DFT results

Within LAK, MnFePtNi5 (space group #47) (remark: doubtful: it includes the strain energy of another functional's geometry) is found to have an enthalpy of formation of -0.26 eV atom⁻¹.

Within PBEsol, Co2HfSi2 (space group #139) is found to have an atomic volume of 13.0 A^3/atom.

Within LDA, Pt2Al3 (space group #164) (P = 4 GPa) is found to have a density of states within about 0.2 eV of the Fermi energy of 0.174 states/eV per atom.

Cu2In2SnSb (space group #115) was studied in MACE-MPA-0 (machine-learned potential), where its modulus of rigidity (Hill average) equals 13.03 GPa, its polycrystalline Young's modulus (Hill) equals 36.21 GPa, its single-crystal elastic constant C11 equals 71.80 GPa, its single-crystal elastic constant C12 equals 55.11 GPa, its single-crystal elastic constant C13 equals 40.67 GPa and its single-crystal elastic constant C33 equals 76.77 GPa.

Within r2SCAN, ordered Sn0.25Ge0.75O2 (space group #3) ([001] axis strained uniaxially by +2%) is found to have an atomic volume of 9.9 A^3/atom.

Within PET-OMAD-S (machine-learned potential), YNiC2 (space group #38) ((001) biaxial strain, ε = -3%) is found to have an atomic volume of 11.4 A^3/atom.

Within PBE, Sr4Co9In13 (space group #187) is found to have a cell length a of 12.04 Å and a cell length c of 4.416 Å.

Within WC, GeSiS4 (space group I-4) (+1.2% uniaxial strain along [110]) is found to have an atomic volume of 22.8 A^3/atom.

InB4N5 (space group #160) was studied in SevenNet-0 (machine-learned potential) (remark: doubtful: it relaxed to a cell whose proportions differ from the given one's by over 8%), where its atomic volume equals 7.4 A^3/atom.

Within PBEsol, anatase TiO2 (space group I41/amd) (+1% uniaxial strain along [110]) is found to have a theoretical VBM–CBM gap of 2.10 eV. When unstrained TiO2 (anatase, I41/amd) is measured, the band gap is 3.2 eV.

Within PBEsol, ordered Sn0.25Ge0.5Si0.25O2 (space group #5) ((100) biaxial strain, ε = -1.5%) is found to have an atomic volume of 14.9 A^3/atom.

TiNb3CN3 (space group #123) ((001) biaxial strain, ε = +2%) was studied in PBEsol, where its atomic volume equals 10.7 A^3/atom.

Au2AlSn (space group #187) was studied in revPBE, where its atomic volume equals 21.9 A^3/atom.

Within r2SCAN+rVV10, In (space group Fm-3m) is found to have an atomic volume of 25.7 A^3/atom. Measurements on In (I4/mmm) find a volume of 26.02 Å³/atom (diffraction).

Within r2SCAN, Pt4Pd2Ge3 (space group Amm2) (on the lattice of Pt4Ni2Ge3) is found to have a theoretical VBM–CBM gap of 0.00 eV.

Within PBE, δ′-niobium nitride (space group #194) is found to have a single-crystal elastic constant C13 of 148.8 GPa, a single-crystal elastic constant C33 of 743.6 GPa, a single-crystal elastic constant C44 of 243.2 GPa, a VRH Poisson's ratio of 0.252, a longitudinal wave velocity of the polycrystalline aggregate of 8.240 km/s and a transverse elastic wave velocity in the polycrystal of 4.747 km/s. Experiment gives NbN (hexagonal epsilon-NbN, P63/mmc) a Poisson's ratio of 0.272 (ceramic, 300 K, ultrasonic interferometry), a longitudinal speed of sound of 8.77 km/s (ceramic, 300 K, ultrasonic interferometry) and a transverse speed of sound of 4.91 km/s (ceramic, 300 K, ultrasonic interferometry).

tetragonal cesium superoxide ((001) biaxial strain, ε = -3.6%) was studied in PET-OMAD-S (machine-learned potential), where its strain energy E_s equals 12.30 meV per atom and its avg. in-plane stress (+ = tension) equals -2.769 GPa.

Within PBE+U, Na2CrGe3O9 (space group #1) is found to have a net magnetization of 0.13 Bohr magnetons per atom.

Within PBEsol, ZrTi2TaSi8 (space group #25) is found to have a density of states within about 0.4 eV of the Fermi energy of 0.359 states/eV per atom.

Within PBE, YInSc2Al2N6 (space group #5) ([010] axis strained uniaxially by -1.6%) is found to have an atomic volume of 11.3 A^3/atom.

europium digermanide (EuGe2) (space group #191) ((0001) biaxial strain, ε = +3%) was studied in PBEsol, where its mean magnitude of the group velocity on the Fermi surface equals 3.296 10⁵ m/s and its largest local spin magnetic moment μ_spin equals 6.652 Bohr magnetons.

SnSi2CGe2 (space group P3m1) was studied in vdW-DF-C09, where its atomic volume equals 18.3 A^3/atom.

Within PBEsol, ordered PdGe0.5Si0.5 (space group #11) is found to have a minimum distance from Pd to its nearest neighbors of 2.424 Å and a distance from palladium to the furthest atom in its first coordination sphere of 3.028 Å.

Within PBEsol, Sn2Si3CGe4 (space group R3m) (at 2 GPa) is found to have a density of states within about 0.2 eV of the Fermi energy of 0.148 states/eV per atom.